Simulation summary

## trigonal La₂O₃ (No. 164), at 8 GPa
QSGW results
calculated bandgap: 6.31 eV
observed: La2O3 (P-3m1) at ambient pressure: band gap 6.0 eV

## orthorhombic NaHClF (No. 31)
GW (G0W0 from r2SCAN) results
calculated bandgap: 8.58 eV

## rhombohedral Be₃MgS₂Se₂ (No. 160)
DFT-PBEsol results
hole effective mass (harmonic mean over directions): 0.559 mₑ
G_Hill: 33.43 GPa
Young's modulus (Voigt–Reuss–Hill average): 87.15 GPa
elastic stiffness c11: 131.1 GPa
elastic stiffness c12: 43.32 GPa

## trigonal Ga₂NP (No. 156)
DFT-HSE06 results
remark: doubtful: the average over energy may be far from the value at the Fermi level itself, and can even change the other way
DOS near EF (about ±0.2 eV): 0.042 states/eV per atom

## tetragonal ordered Hg₀.₂₅Mg₀.₇₅O (No. 115)
MACE-MPA-0 (machine-learned potential) results
G_Hill: 34.81 GPa
Young's modulus (Voigt–Reuss–Hill average): 93.61 GPa
elastic stiffness c11: 163.2 GPa
elastic stiffness c12: 46.43 GPa
elastic stiffness c13: 90.28 GPa
elastic stiffness c33: 123.7 GPa

## FeAu5 (Cmmm)
DFT (LDA) results
remark: doubtful: it includes the strain energy of another functional's geometry
ΔHf: 0.16 eV atom⁻¹

## pyrite-type SiO₂, at 6 GPa
BKS (force field) results
atomic volume: 7.0 Å^3/atom
observed: SiO2 (P3221) at ambient pressure: volume 12.58 Å³/atom (298 K, diffraction)

## ZnAlB4 (P6/mmm), on the lattice of MgAlB4
DFT-HSE06 results
calculated bandgap: 0.00 eV

## orthorhombic MgTiCu₄ (No. 65)
DFT-HSE06 results
DOS near EF (about ±0.2 eV): 0.324 states/eV per atom
G_Hill: 49.29 GPa
Young's modulus (Voigt–Reuss–Hill average): 129.2 GPa
isotropic Poisson ratio (VRH): 0.311
aggregate compressional wave velocity VP: 5.197 km/s
isotropic aggregate VS: 2.724 km/s

## rhombohedral Sc₂Se₂Te (No. 166)
LDA (VWN) results
hole effective mass (harmonic mean over directions): 0.251 mₑ

## rhombohedral Mg₂Cu₃S₄Te (No. 160), +1.5% uniaxial strain along [0001]
rVV10 results
calculated bandgap: 0.00 eV

## tetragonal Co₂RuSi₂ (No. 139), -1% biaxial strain in the (001) plane
PET-OMat-S (machine-learned potential) results
remark: without LO-TO splitting
highest Γ-point phonon frequency: 514 cm⁻¹

## cubic Cs₂TaBiO₆ (No. 225)
DFT-r2SCAN results
mass per unit volume: 8.335 g/cm3
average nearest-neighbor distance ⟨dNN⟩: 2.230 Å
cell length a: 8.430 Å
mean Cs-site bond distance (CN = 12): 2.982 Å

## tetragonal La₄CuIn (No. 123)
DFT-HSE06 results
remark: doubtful: it relaxed to a cell whose proportions differ from the given one's by over 8%
calculated bandgap: 0.00 eV

## orthorhombic Zr₃TaN₄ (No. 25)
DFT-PBEsol results
DOS near EF (about ±0.2 eV): 0.344 states/eV per atom
G_Hill: 163.5 GPa
Young's modulus (Voigt–Reuss–Hill average): 412.2 GPa
isotropic Poisson ratio (VRH): 0.261
aggregate compressional wave velocity VP: 7.367 km/s
isotropic aggregate VS: 4.192 km/s

## Cd2PtAg (P4/mmm)
DFT-PBEsol results
remark: without LO-TO splitting
highest Γ-point phonon frequency: 174 cm⁻¹

## tetragonal Hf₂W (No. 139)
MACE-MPA-0 (machine-learned potential) results
ΔHf: 0.10 eV atom⁻¹

## tetragonal NaGaO₂ (No. 122), -3% biaxial strain in the (100) plane, other dimensions held
RS-DDH results
calculated direct band gap: 6.163 eV

## orthorhombic NaIn₂I₃ (No. 71), -4.5% biaxial strain in the (010) plane
PBE0+SOC results
calculated direct band gap: 2.706 eV

## tetragonal YTa₂Si₂C (No. 123)
DFT-HSE06 results
calculated bandgap: 0.00 eV

## monoclinic CoB₂O₄ (No. 15)
MS-B86bl results
remark: not the ground state
ΔHf: -1.84 eV atom⁻¹

## SnPtS2Te2 (P2/m), -1.2% uniaxial strain along [100]
HSE06+D3(BJ) results
atomic volume: 23.6 Å^3/atom

## hexagonal TiCd₂ (No. 191)
DFT-r2SCAN results
DOS near EF (about ±0.2 eV): 0.968 states/eV per atom
Fermi velocity averaged over the Fermi surface: 2.647 10⁵ m/s
spin polarization near EF: 54.43 %
largest local spin magnetic moment μ_spin: 1.311 Bohr magnetons

## kesterite Cu₂ZnSnSe₄ (No. 82), +4.5% shear strain between [110] and [001]
vdW-DF2 results
remark: without LO-TO splitting
highest Γ-point phonon frequency: 190 cm⁻¹
observed: unstrained Cu2ZnSnSe4 (I-4): highest zone-centre phonon 236 cm⁻¹ (powder, Raman)

## tetragonal Ba₂IrAgC (No. 123)
SOGGA results
DOS near EF (about ±0.2 eV): 0.450 states/eV per atom

## orthorhombic CuGe₂P₃ (No. 44)
PET-MAD-S 1.6 (machine-learned potential) results
atomic volume: 19.2 Å^3/atom

## monoclinic Sc₂AsTe (No. 12)
HSE03 results
DOS near EF (about ±0.4 eV): 0.388 states/eV per atom

## orthorhombic RbK₂F₃ (No. 71)
DFT-PBEsol results
ΔHf: -2.62 eV atom⁻¹

## Sr2Mg3O5 (Immm)
SevenNet-l3i5+D3(BJ) (machine-learned potential) results
atomic volume: 13.0 Å^3/atom

## hexagonal Sc₃AuZn₃Si₂ (No. 189)
r2SCAN+SOC results
DOS near EF (about ±0.2 eV): 0.224 states/eV per atom

## tetragonal Ti₃RhCo₂ (No. 123)
PET-OMat-S (machine-learned potential) results
elastic stiffness c44: 62.37 GPa
isotropic Poisson ratio (VRH): 0.363
aggregate compressional wave velocity VP: 5.515 km/s
isotropic aggregate VS: 2.554 km/s
Debye temperature derived from elastic moduli: 356.7 K

## orthorhombic CClF₃ (No. 36), at 6 GPa
HSE06+D3 results
remark: without LO-TO splitting
highest Γ-point phonon frequency: 1215 cm⁻¹